Within HSE06@PBE, O6 Si2 Zr1 (C222, No. 21) (-2% uniaxial deformation along [100]) is found to have a calculated band gap of 6.70 eV.
Se4 Te1 Zr1 (Cmmm, No. 65) (under 1.5 GPa pressure) was studied in MS2, where its calculated band gap equals 0.00 eV.
Within DFT (PBEsol), PtPd3Ni2Si3 (Amm2) (+1% uniaxial strain along [100]) is found to have a density of states within about 0.2 eV of the Fermi level of 0.222 states/eV per atom, an energy relative to the unstrained cell of 0.335 meV/atom and a uniaxial stress, positive in tension of 0.739 GPa.
Within PET-OMAD-S (machine-learned potential), Au1 Cl1 Ga1 N1 (R3m, No. 160) is found to have a lowest optical phonon at the zone centre (negative if imaginary) of -83.76 cm⁻¹.
Mo1 Na2 O6 Ti1 (R3, No. 146) (-3% (0001) biaxial strain) was studied in DFT (PBEsol) (remark: doubtful), where its electron effective mass equals 1.19 electron masses.
Within DFT (PBE), ordered Ge$_{0.5}$Si$_{0.5}$O$_2$ (C2, No. 5) (+4.5% (001) biaxial strain) is found to have a volume of 17.5 Å³ per atom.
Co7 Pd3 (P3m1, No. 156) (-1% uniaxial deformation along [1$\bar{1}$00]) was studied in PET-OMat-S (machine-learned potential), where its energy relative to the unstrained cell equals 0.906 meV/atom and its uniaxial stress, positive in tension equals -2.338 GPa.
24R-ZnS (-1% uniaxial deformation along [0001]) was studied in DFT (PBEsol), where its volume equals 19.1 Å³ per atom. When unstrained ZnS (P63mc) is measured, the volume is 19.81 Å³/atom (diffraction).
Ce3In (Pm-3m) (+0.75% biaxial strain in the (110) plane) was studied in DFT (PBEsol), where its density of states within about 0.2 eV of the Fermi level equals 3.306 states/eV per atom, its mean Fermi velocity equals 1.226 10⁵ m/s, its spin polarisation near the Fermi level equals 35.83 %, its largest spin moment on one atom equals 0.625 μB, its energy relative to the unstrained cell equals 0.588 meV/atom and its mean in-plane stress, positive in tension equals 0.824 GPa.
Ba1 Mo1 O3 (Pm$\bar{3}$m, No. 221) (under 20 GPa pressure) was studied in WC, where its density of states within about 0.2 eV of the Fermi level equals 0.327 states/eV per atom.
Within rev-vdW-DF2, Ga4 N1 P3 (P$\bar{4}$m2, No. 115) (+4.5% shear deformation between [100] and [001]) is found to have an electron effective mass of 0.07 electron masses.
TaVNb2O10 (Cm) was studied in hybrid DFT (HSE06), where its calculated smallest direct gap equals 2.270 eV.
ordered ZnS$_{0.5}$Se$_{0.5}$ (R3m, No. 160) was studied in MACE-MPA-0 (machine-learned potential), where its bulk modulus equals 62 GPa.
Within rSCAN, HfSc3N4 (Pm-3m) is found to have a volume of 11.3 Å³ per atom.
Within RPBE, Al1 Ga1 N1 Sb1 (Pmm2, No. 25) is found to have a density of states within about 0.2 eV of the Fermi level of 0.296 states/eV per atom and a mean Fermi velocity of 7.696 10⁵ m/s.
ordered Cd$_{0.5}$Mg$_{0.5}$S$_{0.5}$Te$_{0.5}$ (R3m, No. 160) (+2% (10$\bar{1}$0) biaxial strain) was studied in DFT (PBE) (remark: doubtful), where its mean electronic relative permittivity equals 6.458 and its long-wavelength refractive index (mean over directions) equals 2.541.
Within DFT (PBE), RbCr2O6 (Fd-3m) (remark: doubtful: it includes the strain energy of another functional's geometry) is found to have a formation energy of -1.79 eV per atom.
Within DFT (PBEsol), ordered W$_{0.4}$Mo$_{0.6}$ (R$\bar{3}$m, No. 166) (under 10 GPa pressure) is found to have a calculated band gap of 0.00 eV.
Within DFT (LDA), hexagonal BN (+0.8% uniaxial deformation along [11$\bar{2}$0]) is found to have a calculated smallest direct gap of 3.406 eV. In experiments on BN (hexagonal (layered), P63/mmc), the smallest direct gap is 6.42 eV (film, 300 K, photocurrent excitation spectroscopy).
ordered In$_{0.6}$Al$_{0.4}$As$_{0.2}$Sb$_{0.8}$ (R3m, No. 160) was studied in DFT (PBE) (remark: doubtful), where its density of states within about 0.2 eV of the Fermi level equals 0.035 states/eV per atom.
In3PAs2 (Imm2) was studied in rSCAN (remark: doubtful: it includes the strain energy of another functional's geometry), where its formation energy equals -0.39 eV per atom.
ordered Mg$_{0.6}$Cd$_{0.4}$O (Immm, No. 71) (+1% (001) biaxial strain) was studied in DFT (LDA), where its hole mass (harmonic mean over directions) equals 1.505 m_e, its energy relative to the unstrained cell equals 1.758 meV/atom and its mean in-plane stress, positive in tension equals 2.809 GPa.
Ag1 Cl2 Cu1 (R3m, No. 160) was studied in AM05, where its lowest optical phonon at the zone centre (negative if imaginary) equals 21.45 cm⁻¹.
Within DFT (r2SCAN), CrVO$_4$-III (remark: not the ground state) is found to have an electron effective mass of 2.04 electron masses.